DFT results

compound; symmetry; case; theory; remark; result; experiment
Cd2ZnGe2O7; P-421m; -; r²SCAN; -; calculated smallest direct gap 1.855 eV; -
SnAlAgSc; Pmmm; -; GGA-PBEsol; -; "transverse speed of sound in a polycrystal 2.657 km/s; elastic Debye temperature 330.8 K"; -
Zn5Mg2S4Se3; R3m; -; PET-MAD-S 1.6 (machine-learned potential); -; "shear modulus (Hill average) 27.17 GPa; Young's modulus (Hill average) 71.28 GPa; elastic constant C11 107.0 GPa; elastic constant C12 43.20 GPa; elastic constant C13 37.22 GPa; elastic constant C33 118.8 GPa"; -
PdNiFe2Te8; C2/m; -; GGA-PBEsol; -; formation energy -0.22 eV/atom; -
AuZnAg8La10; I4/mmm; -; HSE; doubtful: it includes the strain energy of another functional's geometry; formation energy -0.33 eV/atom; -
C5H5N3O; P-1; at 6 gigapascals; HSE06+D3(BJ); -; volume 7.6 Å³/atom; C5H5N3O (P-1) at ambient pressure: volume 9.55 Å³/atom (10 K, diffraction)
Ba2IrCuZn4; Amm2; -; PET-MAD-S 1.6 (machine-learned potential); -; "shear modulus (Hill average) 23.45 GPa; Young's modulus (Hill average) 61.04 GPa; Poisson's ratio (Hill average) 0.301; longitudinal speed of sound in a polycrystal 3.360 km/s; transverse speed of sound in a polycrystal 1.791 km/s; elastic Debye temperature 211.1 K"; -
Ga3Y; Pm-3m; -; PET-OMAD-S (machine-learned potential); -; lowest optical phonon at the zone centre (negative if imaginary) 86.33 cm⁻¹; -
AlCoFe2C; P4/mmm; at 3 gigapascals; MACE-MPA-0 (machine-learned potential); -; volume 10.3 Å³/atom; -
Ag3Sr; Pnma; -; MACE-MPA-0 (machine-learned potential); -; formation energy -0.23 eV/atom; -
Al2YB5N8; P3m1; -; rVV10; -; formation energy -0.33 eV/atom; -
Sc2InGaN4; Ima2; at 2.5 GPa; HSE; -; "longest distance from Ga to its first shell of neighbours 2.014 Å; change in volume -1.561 %"; -
CO2; P42/mnm; started as P41212; rVV10; -; volume 14.0 Å³/atom; CO2 (Pa-3): volume 14.82 Å³/atom (150 K, diffraction)
Ga4NAs3; Cm; at 5 gigapascals; GFN1-xTB (tight binding); -; volume 19.5 Å³/atom; -
ordered In0.2Ga0.8P0.4As0.6; Imm2; (001) biaxial strain, ε = -4.5%; r²SCAN; -; "hole mass (harmonic mean over directions) 0.172 m_e; energy relative to the unstrained cell 39.33 meV/atom; mean in-plane stress, positive in tension -6.431 GPa"; -
Al5NiRu4; C2/m; +3% [010] uniaxial strain; GGA-PBEsol; -; volume 13.1 Å³/atom; -
PtTi3; Pm-3m; -; HSE; doubtful: it includes the strain energy of another functional's geometry; formation energy -0.53 eV/atom; -
VMo3WC5; Amm2; -; PET-OMat-S (machine-learned potential); -; "shear modulus (Hill average) 212.1 GPa; Young's modulus (Hill average) 527.5 GPa; Poisson's ratio (Hill average) 0.244; longitudinal speed of sound in a polycrystal 8.124 km/s; transverse speed of sound in a polycrystal 4.729 km/s; elastic Debye temperature 720.2 K"; -
RuGe4; P3121; -; GGA-PBEsol; -; "elastic constant C44 57.55 GPa; Poisson's ratio (Hill average) 0.340; longitudinal speed of sound in a polycrystal 4.688 km/s; transverse speed of sound in a polycrystal 2.308 km/s; elastic Debye temperature 299.5 K"; -
Pb3Si5C6Ge2; P3m1; keeping the Sn3Si5C6Ge2 lattice; HSE; -; calculated band gap 0.00 eV; -
ordered CdS0.5Te0.5; Amm2; -; LAK; -; "density of states within about 0.2 eV of the Fermi level 0.172 states/eV per atom; mean Fermi velocity 4.899 10⁵ m/s"; -
HfSn2GeO8; Cmmm; -; DD-PBE0; -; calculated band gap 4.04 eV; -
WU2; I4/mmm; -; MACE-MPA-0 (machine-learned potential); -; lowest optical phonon at the zone centre (negative if imaginary) -29.13 cm⁻¹; -
CrLiKO4; I-4; (001) biaxial strain, ε = +1%; HSE; -; electron effective mass 3.78 m_e; -